a-Ga-Zn-O (cation ratio Ga:Zn = 1:5), H on metal at an O vacancy holding one H (charge +1) by HSE06 on r2SCAN geometries (remark: such values missed their lab check, which had only other elements; a learned potential made the glass; some sites include a lasting rearrangement of the glass) -> mean magnitude of the ²H quadrupolar coupling constant C_Q over 6 sites 0.063 MHz, unsigned quadrupolar coupling C_Q of the ²H nucleus, lowest value among 6 sites 0.039 MHz, maximum magnitude of the ²H quadrupolar coupling constant C_Q over 6 sites 0.095 MHz, variability (1 SD) in the magnitude of the ²H QCC (C_Q) across 6 sites 0.021 MHz
the gas-phase dissociation GaCl(NMe3)⁺ → Ga(NMe3)⁺ + Cl by ωB97M-V//ωB97X-D3(BJ) (remark: not checked against measurements) -> 0 K dissociation energy 1.82 eV
4H-silicon carbide (P6₃mc), pair made of the carbon self-interstitial and boron on the silicon site (Cᵢ–B_Si), 4H polytype, charge 0, spin 1/2, on the hexagonal site of Si, about Cs symmetry, nucleus: C with 1 C at 1.52 Å and 3 Si at 1.86 to 1.99 Å, 1.52 Å from the atom with the most spin by PBEsol on HSE06 geometries -> isotropic HFCC for ¹³C -14.9 MHz, b(¹³C) (where A∥ = a + 2b) 2.90 MHz, Voronoi spin population of the atom 0.036 electrons
RhPb (P6/mmm) by r2SCAN (remark: the lattice has imaginary phonons at 295 K in one or more functionals) -> a-axis length 5.7052 angstrom, lattice parameter c 4.4605 angstrom; vs experimental value: a = 5.678, c = 4.428 Å (diffraction)
unsaturated bond on a Ge atom bonded to three other Ge atoms, close to the interface of GeO₂ on Ge(001), model 2, 2.3 Å into the Ge from interface 1, total charge 0, reaction: Ge• + H2 → Ge-H + H by r2SCAN (remark: one path at one site in one model; the released atom ends up bonded, not free; only H's modes are counted; not checked against measurements) -> zero-point energy of the transition state minus that of the reactant state, with hydrogen -0.110 eV, ZPE correction to the forward barrier (D) -0.078 eV, ZPVE correction to the reverse reaction barrier with H -0.138 eV, ZPE correction to the reverse activation energy (D) -0.097 eV, ZPE correction to ΔE_rxn with ordinary hydrogen (protium) 0.027 eV, reaction-energy shift from zero-point motion for ²H 0.019 eV
InGaZnO4 (P2/m), Al on Ga's site next to a vacancy of O, Ga and Zn ordered in rows, charge +2, C1 symmetry, local vibrational mode: the 4th highest of 4, mostly of atoms other than the defect's Al by r2SCAN (remark: the structure may be metastable in r2SCAN; may lie within the host's longitudinal optical band) -> fraction of the mode's kinetic energy on a nearby O atom (largest contribution among 3 such atoms) 0.43, fraction of the mode's kinetic energy on one O atom 1.81 Å from the defect Al atom 0.23, fractional contribution of a nearby oxygen atom to the kinetic energy of the mode (2nd highest of 3 such contributions) 0.10, modal KE fraction (nearby O, 3rd highest value of 3) 0.08, KE(defect Al)/KE(mode) 0.05, fraction of the mode's kinetic energy on one O atom 1.76 Å from the defect Al atom 0.02
cobalt interstitial embedded in the layer of an unsupported 1T-SnS₂ monolayer by r2SCAN+rVV10 (remark: the same atoms are lower as another defect; a charge between them is left out, and may be lower; such values missed their lab check) -> (0/+2) CTL above the VBM 0.61 eV, (0/+2) CTL below the CBM 1.34 eV, defect level ε(+2/0) with respect to the vacuum level -6.50 eV
free-standing single layer of 1T-ZrS₂ with one adsorbed zirconium atom by dielectric-dependent range-separated hybrid r2SCAN (remark: a further charge may be stable) -> highest stable charge state 2 e, lowest accessible stable charge state q -2 e
gas-phase reaction Rh(CH2CHCH2)(CO)2 → Rh(CH2CHCH2)(CO) + CO by a collision-limit estimate on ωB97M-V//PBE0-D3(BJ) with Lindemann falloff (remark: not checked against measurements) -> log10 of the upper-bound rate coefficient in s⁻¹ (300 °C, 100 Pa N₂ buffer gas) 1.8
bare (101̄0) face of hexagonal wurtzite ZnO, reaction ZnCl2(THF)2* + 2 H* (on O) → Zn vacancy holding 2 H + ZnCl2(THF)2(g) at a top Zn atom (originally bonded to 3 O), 1.34 nm^2 surface supercell by rev-vdW-DF2//r2SCAN+rVV10 (remark: not checked against measurements; a state may be metastable) -> energy cost of releasing the etch product from the surface into the gas phase 2.66 eV
gas-phase ion-pair formation e⁻ + GaMe2I → GaMe2⁺ + I⁻ + e⁻ by B2GP-PLYP-D3(BJ)//ωB97X-D3(BJ) (remark: not checked against measurements) -> thermodynamic energy threshold E_thr at 0 K 6.43 eV
H at the Σ17 (410)[001] symmetric tilt grain boundary in fcc Cu, one solute atom per 0.79 nm² by r2SCAN (remark: not checked against measurements) -> ΔE_seg,FS of an interstitial solute from bulk Cu, no solute repositioning after cleavage (negative if bound) -0.67 eV